Simulation summary

1. KSn$_{2}$Cl$_{5}$ (Fmmm, #69), $\mathrm{Cs_{K}}$ defect, 1 of 4 replaced: B3LYP theoretical width of the largest electronic gap close to E$_{F}$ 4.342 eV, theoretical ε(lowest unoccupied) − ε(highest occupied) 4.342 eV
2. SiGe (Pm, #6): PBE0 theoretical width of the largest electronic gap close to E$_{F}$ 1.673 eV, theoretical ε(lowest unoccupied) − ε(highest occupied) 1.673 eV; vs expt.: Si0.5Ge0.5 (alloy, amorphous): optical gap = 1.43 eV (film, hydrogenated a-Si,Ge:H, about 50 at.% Ge, magnetron sputtered, Tauc plot)
3. altaite (PbTe), $\mathrm{Te_{i}}^{0}$ defect, simulation box of 32 atoms: HSE06@PBE theoretical width of the largest electronic gap close to E$_{F}$ 0.502 eV, theoretical ε(lowest unoccupied) − ε(highest occupied) 0.502 eV; vs expt.: undoped PbTe (rock salt, Fm-3m): band gap = 0.19 eV (4 K, earlier experiment)
4. Al4P3As (P-4m2), Ge substituting for P (site 2 of 2), under +1.5% of biaxial strain in the (001) plane, 1 in 12: BLYP theoretical width of the largest electronic gap close to E$_{F}$ 1.382 eV, theoretical ε(lowest unoccupied) − ε(highest occupied) 0.000 eV
5. BaTiO$_{3}$ (Pm, #6): hybrid DFT (HSE06) theoretical width of the largest electronic gap close to E$_{F}$ 3.238 eV, theoretical ε(lowest unoccupied) − ε(highest occupied) 3.238 eV; vs expt.: BaTiO3 (tetragonal, P4mm): band gap = 3.2 eV (approximate)
6. Mg$_{2}$ZnS$_{3}$ (P-3m1, #164), $\mathrm{Al_{Zn}}$ defect, 1 of 4 replaced: DFT-PBEsol theoretical width of the largest electronic gap close to E$_{F}$ 1.352 eV, theoretical ε(lowest unoccupied) − ε(highest occupied) 0.000 eV
7. HgP$_{4}$ (P2$_{1}$/c, #14), $\mathrm{P_{Hg}}^{0}$ defect, simulation box of 40 atoms: DFT (LDA) theoretical width of the largest electronic gap close to E$_{F}$ 0.388 eV, theoretical ε(lowest unoccupied) − ε(highest occupied) 0.000 eV
8. GeS, $\mathrm{S_{Ge}}^{0}$ defect in a sheet, simulation box of 32 atoms: HSE06@PBE theoretical width of the largest electronic gap close to E$_{F}$ 2.319 eV, theoretical ε(lowest unoccupied) − ε(highest occupied) 2.319 eV
9. Hf$_{3}$GeO$_{8}$ (P-43m, #215), $\mathrm{Zr_{Hf}}$ defect, x_Zr = 16.7%: hybrid DFT (HSE06) theoretical width of the largest electronic gap close to E$_{F}$ 5.677 eV, theoretical ε(lowest unoccupied) − ε(highest occupied) 5.677 eV
10. InAlN$_{2}$ (I-42d, #122), $\mathrm{Al_{In}}^{0}$ defect, simulation box of 32 atoms: HSE06@PBE theoretical width of the largest electronic gap close to E$_{F}$ 2.770 eV, theoretical ε(lowest unoccupied) − ε(highest occupied) 2.770 eV; vs expt.: Al0.5In0.5N (alloy, wurtzite, P63mc): optical gap = 2.56 eV (film, sputtered on sapphire, degenerate n-type 10^20-10^21 cm-3, Burstein-Moss shifted)
11. CaMg$_{2}$As$_{2}$ (P-3m1, #164), $\mathrm{Ca_{Mg}}^{0}$ defect, simulation box of 30 atoms: mBJ theoretical width of the largest electronic gap close to E$_{F}$ 1.841 eV, theoretical ε(lowest unoccupied) − ε(highest occupied) 1.841 eV
12. LaBN$_{2}$ (P-1, #2), $\mathrm{C_{N}}$ defect (site 5 of 6), 1 of 12 replaced: DFT-PBEsol theoretical width of the largest electronic gap close to E$_{F}$ 1.127 eV, theoretical ε(lowest unoccupied) − ε(highest occupied) 0.536 eV